Calculated properties

HSE run on CaBi2TiO6 (R3) finished: computed minimum direct energy gap = 4.16 eV, computed electronic band gap Eg with SOC included = 3.50 eV, computed SOC-corrected minimum direct gap = 3.54 eV
r²SCAN run on Nb2Co4Zn3 (C2/m) finished: magnetic moment = 0.0 Bohr magnetons per atom
r²SCAN run on Mo4Nb (C2/m) finished: average Nb Bader charge = 0.55 e, average Mo Bader charge = -0.14 e
r²SCAN run on IrCo2Zr3 (Cmmm) finished: ε2^inter(3 eV) = 18, ε2^inter(5 eV) = 13
r²SCAN run on AlAuNi2 (Pmmn) finished: Ni 3d PDOS per atom integrated over occupied states = 8.9, normalized first moment of the occupied Ni 3d projected density of states about EF = -1.59 eV, Au 5d PDOS per atom integrated over occupied states = 9.6, normalized first moment of the occupied Au 5d projected density of states about EF = -5.61 eV, Al 3p PDOS per atom integrated over occupied states = 2.5, normalized first moment of the occupied Al 3p projected density of states about EF = -4.26 eV
r²SCAN+rVV10 run on C20H20N2O8Zn (P-1) finished: magnitude of CQ(Zn) = 7.54 MHz, highest nuclear quadrupole resonance frequency of zinc = 2.12 MHz
r²SCAN run on Mg2RhZn6 (P-3m1) finished: real part ε1 of the complex permittivity for 633 nm light = -13, imaginary part of the relative permittivity at 633 nm = 18
r²SCAN shifted to the HSE06 gap run on LuTiO3Br (C2/m) finished: n (λ = 589 nm, E at 42° to c) = 2.13, refractive index along the b axis at 589 nm = 2.13, principal refractive index at 589 nm (25° from a) = 2.21
r²SCAN run on AgGaSn (Cm) finished: density of electronic states at εF = 0.33 per eV per atom
r²SCAN run on Ga4InCa (P6/mmm) finished: colour parameter L* = 92, a* (CIELAB colour) = -3, b* = 0.00, CIELAB chroma C* = 3
r²SCAN run on Sr2N2F (C2/c) finished: V/N = 18 Å3/atom
r²SCAN run on RhRuMgCe (Pmmm), ruthenium-99 Mössbauer spectra finished: isomeric shift of ruthenium referred to Ru metal = -0.34 mm/s, Mössbauer quadrupole coupling of ruthenium = -0.89 mm/s, main component Vzz of the EFG tensor at Ru = -11.5 ×10²¹ V/m², ηQ(Ru) = 0.47
r²SCAN run on PbCdYb (P-62m) finished: colour parameter L* = 82, a* (CIELAB colour) = 1, b* = -1, CIELAB chroma C* = 2
r²SCAN run on AgPS2 (C2/c) finished: bulk elastic modulus = 23 GPa
r²SCAN run on OsHoBa2O6 (Fm-3m) finished: me* (DOS) = 1.5 m_0, conduction band effective density of states Nc at 300 K = 4.6e+19 per cm³, energy offset of the next same-spin conduction band = 0.63 eV, mh* = 2.1 m_0, hole density-of-states effective mass = 3.2 m_0, effective density of states in the valence band at 300 K = 1.4e+20 per cm³
r²SCAN run on Mg2Pd8Bi (Immm) finished: formation energy = -0.3 eV per atom
r²SCAN run on Mg5Pt6Zn (Immm) finished: colour parameter L* = 85, a* (CIELAB colour) = -1, b* = 6, CIELAB chroma C* = 6
HSE run on Ce3CCl5 (C2/c) finished: computed bandgap energy = 3.2 eV
r²SCAN+U run on AlFeF6 (R-3) finished: main component Vzz of the EFG tensor at Fe = -0.42 ×10²¹ V/m², ηQ(Fe) = 0.00, main component Vzz of the EFG tensor at Al = -0.082 ×10²¹ V/m², ηQ(Al) = 0.00, magnitude of CQ(Al) = 0.292 MHz, highest nuclear quadrupole resonance frequency of aluminum = 0.087 MHz
r²SCAN run on FeYbGe (C2/m) finished: V/N = 19 Å3/atom [expt.: volume = 18.36 Å³/atom (diffraction)]
r²SCAN run on Al3CrHf3Ge2 (P-62m) finished: ωp = 2.28 eV, RMS Fermi velocity = 2.11 ×10⁵ m/s, ρλ = 23.6 ×10⁻¹⁶ Ω m², smallest intraband plasma frequency = 2.23 eV, largest principal plasma frequency = 2.38 eV, ρ × λ (best axis) = 19.7 ×10⁻¹⁶ Ω m²
r²SCAN+U run on SrVP2O8 (C2/m) finished: maximum spin moment within an atomic sphere = 0.80 μB
r²SCAN+U+rVV10 shifted to the HSE06 gap run on RbCoInCl6 (C2) finished: lowest photon energy with direct absorption coefficient α_dir ≥ 1 μm⁻¹ = 4.53 eV, computed blueshift of the absorption onset from the bandgap = 0.16 eV, lowest photon energy with direct absorption coefficient α_dir ≥ 10 μm⁻¹ = 5.68 eV, α_direct at λ = 589 nm = 0.00 per μm, ideal solar cell efficiency η (thickness L = 0.5 μm, direct absorption) = 0.0 %
r²SCAN run on RuSbP (Pmn21) finished: bulk elastic modulus = 154 GPa